DFT-HSE06 predicts that ordered Mg0.5Cd0.25Zn0.25O (No. 166) (uniaxial strain ∥ [0001]: +2%) has a calculated min. direct gap of 3.283 eV.

DFT-HSE06 gives stannite-type CuMn2InSe4 (No. 121) (under biaxial strain of -2.25% in the (001) plane) a calculated min. direct gap of 1.901 eV, a maximum spin magnetic moment on a single atom of 4.497 μB, an elastic strain energy of 4.321 meV atom⁻¹ and a half-trace of the in-plane stress tensor (compression negative) of -1.242 GPa.

HSE06+D3 gives CS14 (No. 166) (at 6 gigapascals) a calculated min. direct gap of 3.213 eV.

DFT-HSE06 predicts that ordered SrTe0.25Se0.75 (No. 166) has a calculated min. direct gap of 3.167 eV.

DFT-HSE06 gives ordered Zr0.25Ti0.25Hf0.5O2 (No. 71) a calculated min. direct gap of 4.324 eV.

evGW@r²SCAN gives Sr3AsBi (No. 59) a calculated min. direct gap of 1.183 eV.

DD-r²SCANH gives ordered Mg0.4Cd0.6S (No. 160) (at 2 gigapascals) a calculated min. direct gap of 3.509 eV.

MS0 predicts that Li2SnSSe2 (No. 44) has a calculated min. direct gap of 1.396 eV.

HSE06@PBE gives SiS2 (Cc) a calculated min. direct gap of 3.851 eV.

DFT-r2SCAN predicts that ScAgSeTe (R-3m) (at 1 GPa) has a calculated min. direct gap of 1.489 eV.

In experiments on Mg0.5Zn0.5O (alloy, P63mc), the band gap is 4.5 eV (film). WC predicts that ordered Mg0.5Zn0.5O (No. 156) (uniaxial strain ∥ [0001]: +4.5%) has a calculated min. direct gap of 1.599 eV.

WC gives Pb2SnZnSe4 (Pm) a calculated min. direct gap of 1.329 eV.

r²SCAN+SOC predicts that NaCaLaF6 (P3) (-3% biaxial strain in the (0001) plane) has a calculated min. direct gap of 7.517 eV.

HISS+SOC gives ordered PbSe0.75Te0.25 (No. 160) a calculated min. direct gap of 1.621 eV.

GW (G0W0 from HSE06) predicts that BaMoSe4 (No. 88) has a calculated min. direct gap of 1.855 eV.

vdW-DF-cx predicts that ZrMo2O8 (No. 15) (uniaxial strain ∥ [100]: +1%) has a calculated min. direct gap of 2.935 eV.

DFT-PBEsol gives LaInF6 (No. 225) (under biaxial strain of -1% in the (001) plane) a calculated min. direct gap of 6.265 eV.

GW (G0W0 from r²SCAN) predicts that ScKTe2 (No. 113) has a calculated min. direct gap of 1.947 eV.

DFT-HSE06 gives KLaSe2 (P-3m1) a calculated min. direct gap of 3.494 eV.

r²SCAN50 predicts that ordered AgZnAl0.5Ga0.5S3 (No. 1) has a calculated min. direct gap of 4.980 eV.

DFT (LDA) predicts that ScInAlN3 (No. 156) (ε = -2.25% along [1-100], all other strain components zero) has a calculated min. direct gap of 2.070 eV.

When Cs2SnCl6 (Fm-3m) is measured, the optical gap is 4.89 eV (powder, diffuse reflectance). mBEEF gives vacancy-ordered double perovskite Cs2SnCl6 a calculated min. direct gap of 3.350 eV.

DFT-HSE06 predicts that AcBr2I (No. 63) (uniaxial strain ∥ [010]: +3%) has a calculated min. direct gap of 3.928 eV.

HSE06+D3(BJ) gives Hf3S3SeTe2 (P31m) (+3.38% shear strain between [11-20] and [0001]) a calculated min. direct gap of 1.554 eV, an elastic strain energy of 1.318 meV atom⁻¹ and a σ_shear of 0.492 GPa.